Formula  Symmetry  System  Functional  Remark  Calculated VBM–CBM gap [eV]  experimental value
CoPd5  Cmmm  (100) surface, 5.7 Å film  HSE06  -  0.00  -
Ta5Sn  Cmmm  (010)-oriented surface, 20.5 Å film  HSE06  -  0.00  -
Hf2FePtSb2  I-42d  -  HSE06  -  1.66  -
Ta3V2Mo3  Immm  (010)-oriented surface, 9.0 Å film  r2SCAN  -  0.00  -
PtAl3  Pnma  (100)-oriented surface, 10.2 Å film  HSE06  -  0.00  -
Cs4SeSO6  P3m1  -  r2SCAN-L  -  4.00  -
La5FeAg2  Pbam  -  HISS  -  0.00  -
MgCdZn2Se4  Cm  (010) surface, 4.1 Å film  HSE06  -  3.35  -
YTaN2O  Pnma  (100) surface, 11.4 Å film  HSE06  -  3.19  bulk YTaN2O (alloy, Pnma): band gap = 2.1 eV (diffuse reflectance)
MgScHf  -  (100)-oriented film, about 8 Å thick  mBEEF  -  0.00  -
MgYHgTl  F-43m  (110)-oriented surface, 12.7 Å film  PBEsol  -  0.00  -
Sr2AuBi  -  (110)-oriented film, about 8 Å thick  HSE12s+SOC  -  0.00  -
ScAlGeSe  I-4m2  -  TPSS  -  0.00  -
Ta2Ni3Zn  P6_3/mmc  -  vdW-DF3-opt1  -  0.00  -
SnPtO4  Cmmm  (100)-oriented surface, 16.3 Å film  HSEsol  -  1.08  -
InAlCl6  C2  two-dimensional (2D) nanosheet, 2 layers  r2SCAN+rVV10  -  4.54  -
Fe5Co4  I4/mmm  (100)-oriented surface, 8.4 Å film  PBEsol  -  0.00  -
AuCu3Sn4  P-3m1  (10-10)-oriented surface, 10.8 Å film  PBEsol  -  0.00  -
Co2Ni3  C2/m  -  HSE06  doubtful: the cell isn't fully relaxed  0.00  -
LaYNi2Ge4  Amm2  -  HSE06  -  0.00  -
Ti2FePtSb2  I-42d  (110)-oriented surface, 4.3 Å film  HISS  -  1.11  -
UBiTe  P4/nmm  (001)-oriented surface, 8.9 Å film  r2SCAN  -  0.00  -
La3GaSi  P2_1/m  (100)-oriented surface, 13.7 Å film  HSEsol  -  0.00  -
Ga4BNP4  Cm  (010)-oriented surface, 7.2 Å film  HSE06  -  1.81  -
CaO2  Immm  (001) surface, 11.4 Å film  optB88-vdW  -  1.54  -
Pt2NiAg  -  (11-20) film, about 8 Å thick, with Zn for the outermost Ag  HSE12  -  0.00  -
KHS  Cmcm  -  r2SCAN  -  3.76  -
In4NP3  -  (11-20) film, about 10 Å thick  HISS  -  1.61  -
CdHg3S2Te2  R3m  (11-20)-oriented surface, 10.9 Å film  HSE06  -  1.25  -
Ru2Al3  I4/mmm  -  PBEsol+DMFT  -  0.00  -
LaZn3Si  Fmm2  -  PBEsol  -  0.00  -
Ba2CrO3F  P4/nmm  (100)-oriented surface, 5.9 Å film  HISS  -  2.82  -